First-principles data

Formula; Symmetry; Case; expt.; Method; Remark; Result
MoVS4; C2/m; -; -; PET-MAD-S 1.6 (machine-learned potential); doubtful: it includes the strain energy of another functional's geometry; energy of formation -1.02 eV per atom
V2MoGe6; C222; (001) surface, 13.2 Å film; -; r²SCAN; -; net moment 0.29 μB per atom
MoBiF6; R-3; neutral Bi vacancy, 32-atom cell; -; MS-B86bl; -; "net spin moment of the cell 9 μB; largest spin moment on one atom 2.587 μB"
Ta3W2Mo; P2/m; -; -; r²SCAN; -; volume 16.8 Å³ per atom
ordered NbW0.8Mo0.2 (110); P4/mmm; 9.1 Å film; -; r²SCAN; doubtful; density of states within about 0.2 eV of the Fermi level 0.755 states/eV per atom
Sr4GeS5; I4; neutral S vacancy (6-fold site), 40-atom cell, from the pure elements; -; PET-OMAD-S (machine-learned potential); -; defect formation energy 4.17 eV
NbCoNiAl (110); F-43m; 10.4 Å film; -; r²SCAN; doubtful; work function 4.43 eV
Nb; Im-3m; Ru substituting for Nb, 1 in 32; -; GGA-PBEsol; -; density of states within about 0.4 eV of the Fermi level 1.305 states/eV per atom
4H-GaSe; -; -; volume = 24.41 Å³/atom (diffraction); rev-vdW-DF2; -; volume 25.0 Å³ per atom
IrNi3CuAl5 (110); P4mm; 6.2 Å film; -; r²SCAN; -; surface energy 1.71 J/m²
VPd2Au2; I4/mmm; (110) surface, 5.9 Å film; -; r²SCAN+SOC; -; density of states within about 0.2 eV of the Fermi level 0.859 states/eV per atom
RuNi4Al5 (110); P4/m; 13.6 Å film; -; GGA-PBEsol; -; work function 4.11 eV